DFT results

HfZr3N4 (Pm-3m), C substituting for N (next to 6 Zr), 1 in 16 / GGA-PBEsol / length of lattice vector a 4.546 Å / doped-site bond distance d_avg, averaged over the 6 nearest neighbours 2.263 Å / volume change per atom 0.497 %
TaTi5C4Si2 (P3m1), Ga substituting for Si (12-fold site), 25% Ga / r²SCAN / length of lattice vector a 3.082 Å / c 17.88 Å / doped-site bond distance d_avg, averaged over the 12 nearest neighbours 2.950 Å / volume change per atom 0.997 %
hexagonal ReFeAs (P-62m), P substituting for As (P_As) (3-fold site), 1-in-9 replacement / GGA-PBE / length of lattice vector a 5.894 Å / c 3.903 Å / doped-site bond distance d_avg, averaged over the 3 nearest neighbours 2.159 Å / volume change per atom -1.052 %
CsCl-type AlRh, Pt substituting for Rh (Pt_Rh), 6.25% Pt substitution / GGA-PBEsol / length of lattice vector a 2.978 Å / doped-site bond distance d_avg, averaged over the 8 nearest neighbours 2.610 Å / volume change per atom 0.577 %
orthorhombic ZnBi (Pbca) / DFT-LDA / length of lattice vector a 6.316 Å / lattice parameter b 7.833 Å / c 8.195 Å / density ρ 8.988 g/cm³ / mean nearest-neighbor separation 2.637 Å / closest atom–atom distance 2.578 Å
tetragonal ordered Hf0.5Zr0.5GeO4 (I-4), Ga substituting for Ge (Ga_Ge) (site 2 of 2), 25% Ga substitution / r²SCAN / length of lattice vector a 4.891 Å / c 10.51 Å / doped-site bond distance d_avg, averaged over the 4 nearest neighbours 1.859 Å / volume change per atom 0.931 %
face-centered cubic Co / GGA-PBE / length of lattice vector a 3.529 Å / density ρ 8.905 g/cm³ / mean nearest-neighbor separation 2.496 Å / closest atom–atom distance 2.496 Å [experiment: a = 3.544 Å (fcc, high-temperature phase), density = 8.8 g/cm³ (fcc, 298 K)]
trigonal Cd5MgS5Se (P31m) / r²SCAN / length of lattice vector a 7.214 Å / c 6.783 Å / density ρ 4.484 g/cm³ / mean nearest-neighbor separation 2.516 Å / closest atom–atom distance 2.463 Å
HfTiGe2Si2 (C2) / GGA-PBEsol / length of lattice vector a 4.995 Å / lattice parameter b 8.541 Å / c 5.066 Å / density ρ 7.550 g/cm³ / mean nearest-neighbor separation 2.621 Å / β (conventional cell) 119.5 °
rhombohedral YAlO3 (R-3c) / GGA-PBE / length of lattice vector a 5.311 Å / c 12.76 Å / density ρ 5.237 g/cm³ / mean nearest-neighbor separation 1.977 Å / average distance from Y to its 3 nearest neighbors 2.236 Å [experiment: YAlO3 (Pnma): density = 5.37 g/cm³ (298 K, Ce-activated)]
orthorhombic Ti2CN (Imm2), O substituting for N (O_N), 25% O substitution / GGA-PBE / length of lattice vector a 2.961 Å / lattice parameter b 5.434 Å / c 5.137 Å / doped-site bond distance d_avg, averaged over the 6 nearest neighbours 2.231 Å / volume change per atom 0.112 %
TiSe2O6 (P21/c) / GGA-PBEsol / length of lattice vector a 4.767 Å / lattice parameter b 8.346 Å / c 6.791 Å / density ρ 3.960 g/cm³ / mean nearest-neighbor separation 1.740 Å / β (conventional cell) 110.4 ° [experiment: a = 4.741, b = 8.255, c = 6.755 Å (crystal structure determination, on the paper's own axes)]